DFT results

## WRu6Al5 [Cmmm]
r2SCAN results
volume: 13.5 A^3/atom

## Hf2CuAs [P2_1/m]
r2SCAN+rVV10 results
volume: 17.2 A^3/atom

## Zr6C5 [C2/m]
r2SCAN results
volume: 14.3 A^3/atom

## Zr7TaN8 [Fm-3m]
r2SCAN results
volume: 11.8 A^3/atom

## monoclinic ZnAs2
r2SCAN+rVV10 results
volume: 22.9 A^3/atom
experimental value: volume 23.29 Å³/atom (diffraction)

## Hf2Zn3Al [Pmm2]
r2SCAN results
volume: 16.7 A^3/atom

## YSc3O6 [P21/m]
SCAN results
volume: 11.4 A^3/atom

## ZrRh [Cmcm]
r2SCAN results
volume: 18.1 A^3/atom
experimental value: ZrRh (Pm-3m): volume 17.89 Å³/atom (diffraction)

## VW4Mo4 [Fmmm]
r2SCAN results
volume: 15.5 A^3/atom

## Mn2Al2As [C2/m]
r2SCAN results
volume: 15.8 A^3/atom

## Gd7BiNb8O32 [C2]
r2SCAN results
volume: 12.8 A^3/atom

## LaAsO4 [I4_1/a]
r2SCAN results
volume: 13.3 A^3/atom

## BaCu2GeS4 [P3121]
r2SCAN results
volume: 21.6 A^3/atom
experimental value: BaCu2GeS4 (P31): volume 21.65 Å³/atom (diffraction)

## GeTeCl2 [Pnna]
r2SCAN+rVV10 results
volume: 31.6 A^3/atom

## Ba3Ni [Cmmm]
r2SCAN results
volume: 49.4 A^3/atom

## Pb3(AsO4)2 [P21/c]
r2SCAN results
volume: 15.4 A^3/atom
experimental value: volume 15.04 Å³/atom (diffraction)

## InAlSb2 [P-4m2]
r2SCAN results
volume: 32.1 A^3/atom

## ScNi2Al [Fm-3m]
PBEsol results
volume: 13.4 A^3/atom

## La2NiO4 [Cmce]
r2SCAN results
volume: 13.5 A^3/atom
experimental value: volume 13.47 Å³/atom (diffraction)

## Ag8Al8OS15 [C2], no spin
r2SCAN results
volume: 20.9 A^3/atom

## YCu5Si3 [Cmcm]
r2SCAN results
volume: 14.6 A^3/atom

## Pd21Pb2P6 [Fm-3m]
OFR2 results
volume: 15.1 A^3/atom

## HfTaN2 [C2/m], no spin
r2SCAN results
volume: 11.2 A^3/atom

## CuAs [P6_3/mmc]
r2SCAN results
volume: 15.8 A^3/atom

## Sn2(BF4)F3 [Pnma]
r2SCAN+rVV10 results
volume: 15.2 A^3/atom
experimental value: Sn2(BF4)F3 (P21/c): volume 16.80 Å³/atom (diffraction)

## Sr2ZrSn(BO3)4 [R-3]
HSE06 results
volume: 12.1 A^3/atom

## L12 CrNi3 [Pm-3m]
r2SCAN results
volume: 11.0 A^3/atom

## Nb3GaC [Cmcm]
r2SCAN results
volume: 14.9 A^3/atom

## LiSi2N3 [Cmc2_1]
r2SCAN+rVV10 results
volume: 9.6 A^3/atom

## half-Heusler GdNiBi
r2SCAN results
volume: 22.8 A^3/atom

## Rb3Au3Bi2 [R-3m]
r2SCAN+rVV10 results
volume: 33.0 A^3/atom

## Sr2AgScO4 [P2_1/c]
r2SCAN results
volume: 16.7 A^3/atom